Task: estimate the PBEsol result for Rh4NiCu (P3m1) (-1.6% uniaxial deformation along [0001]).
Answer: length of lattice vector a 2.664 angstrom, c-axis length 12.47 angstrom, density ρ 11.57 g/cc, average distance from each atom to its closest neighbor 2.566 angstrom, shortest Ni nearest-neighbour distance 2.519 angstrom and largest Ni–ligand distance in the first coordination shell 2.664 angstrom

Task: estimate the r2SCAN result for h-ZrRuP (P-62m) (-1% biaxial strain in the (11-20) plane).
Answer: length of lattice vector a 6.415 angstrom, c-axis length 3.768 angstrom, density ρ 8.205 g/cc, average distance from each atom to its closest neighbor 2.530 angstrom, shortest Ru nearest-neighbour distance 2.444 angstrom and largest Ru–ligand distance in the first coordination shell 3.011 angstrom
Experiment gives unstrained ZrRuP (Fe2P type, P-62m) a = 6.459, c = 3.778 Å (298 K).

Q: What does HSE06 give for Ba3SSe2 (P-3m1) (+1% (11-20) biaxial strain)?
A: The length of lattice vector a is 4.659 angstrom, the c-axis length is 11.47 angstrom, the density ρ is 4.675 g/cc, the average distance from each atom to its closest neighbor is 3.270 angstrom, the shortest Se nearest-neighbour distance is 3.306 angstrom and the largest Se–ligand distance in the first coordination shell is 3.331 angstrom.

Q: What does r2SCAN give for Ga3Al4As4Sb3 (R3m)?
A: The length of lattice vector a is 4.155 angstrom, the c-axis length is 71.40 angstrom, the density ρ is 4.584 g/cc and the average distance from each atom to its closest neighbor is 2.502 angstrom.

Q: What does HSE06 give for Mg3MoN4 (Pmn2_1) (+0.75% (010) biaxial strain)?
A: The length of lattice vector a is 6.761 angstrom, the unit-cell parameter b is 5.766 angstrom, the c-axis length is 5.264 angstrom, the density ρ is 3.640 g/cc, the average distance from each atom to its closest neighbor is 1.932 angstrom and the shortest Mo nearest-neighbour distance is 1.835 angstrom.

Task: estimate the PBEsol result for SnSiO3 (P2/c).
Answer: length of lattice vector a 11.39 angstrom, unit-cell parameter b 6.954 angstrom, c-axis length 12.97 angstrom, density ρ 4.402 g/cc, average distance from each atom to its closest neighbor 1.728 angstrom and β (conventional cell) 120.8 °

Q: What does r2SCAN give for VNi5 (Cmmm) (-1.5% uniaxial deformation along [001])?
A: The length of lattice vector a is 3.522 angstrom, the unit-cell parameter b is 10.47 angstrom, the c-axis length is 3.480 angstrom, the density ρ is 8.913 g/cc, the average distance from each atom to its closest neighbor is 2.451 angstrom and the shortest Ni nearest-neighbour distance is 2.440 angstrom.

Task: estimate the r²SCAN+D3(BJ) result for C10H6O6 (C2/c) (at 0.5 gigapascals) (remark: doubtful: two programs disagree under rVV10).
Answer: length of lattice vector a 12.76 angstrom, unit-cell parameter b 6.574 angstrom, c-axis length 10.02 angstrom, shortest H nearest-neighbour distance 1.011 angstrom and (V − V0)/V0 -3.342 %
In the lab, C10H6O6 (C2/c) shows a = 13.226, b = 6.747, c = 10.358 Å (296 K, X-ray diffraction, on the paper's own axes).

Q: What does PBEsol give for NaPbLaBr6 (P3)?
A: The length of lattice vector a is 7.975 angstrom, the c-axis length is 4.577 angstrom, the density ρ is 5.589 g/cc and the average distance from each atom to its closest neighbor is 3.035 angstrom.

Q: What does PBEsol give for Au5Al (P4/mmm)?
A: The length of lattice vector a is 3.447 angstrom, the c-axis length is 8.452 angstrom, the density ρ is 16.73 g/cc and the average distance from each atom to its closest neighbor is 2.752 angstrom.

Q: What does HSE06 give for CdSiCl6 (R-3)?
A: The length of lattice vector a is 6.146 angstrom, the c-axis length is 16.62 angstrom, the density ρ is 3.236 g/cc and the average distance from each atom to its closest neighbor is 2.272 angstrom.

Task: estimate the r2SCAN result for Ta2NbRu3 (P4/mmm) (at 20 gigapascals).
Answer: length of lattice vector a 2.994 angstrom, c-axis length 9.935 angstrom, density ρ 14.13 g/cc, average distance from each atom to its closest neighbor 2.647 angstrom, shortest Ru nearest-neighbour distance 2.606 angstrom and largest Ru–ligand distance in the first coordination shell 3.171 angstrom

Task: estimate the r2SCAN result for Ru2AgCu3 (Amm2) (+3% uniaxial deformation along [001]).
Answer: length of lattice vector a 4.397 angstrom, unit-cell parameter b 2.492 angstrom, c-axis length 14.81 angstrom, density ρ 10.25 g/cc, average distance from each atom to its closest neighbor 2.492 angstrom and shortest Cu nearest-neighbour distance 2.492 angstrom

Q: What does PBEsol give for SnHg2Zn3Te6 (C2)?
A: The length of lattice vector a is 7.223 angstrom, the unit-cell parameter b is 12.48 angstrom, the c-axis length is 7.211 angstrom, the density ρ is 8.043 g/cc, the average distance from each atom to its closest neighbor is 2.856 angstrom and the β (conventional cell) is 109.7 °.

Task: estimate the PBEsol result for Fe5GaAl2 (P4/mmm).
Answer: length of lattice vector a 5.638 angstrom, c-axis length 5.641 angstrom, density ρ 7.464 g/cc and average distance from each atom to its closest neighbor 2.440 angstrom

Task: estimate the HSE06 result for ordered In0.2Ga0.8P0.4As0.6 (Imm2) (-1.5% (001) biaxial strain).
Answer: length of lattice vector a 3.944 angstrom, unit-cell parameter b 3.952 angstrom, c-axis length 28.83 angstrom, density ρ 5.029 g/cc, average distance from each atom to its closest neighbor 2.424 angstrom and shortest Ga nearest-neighbour distance 2.378 angstrom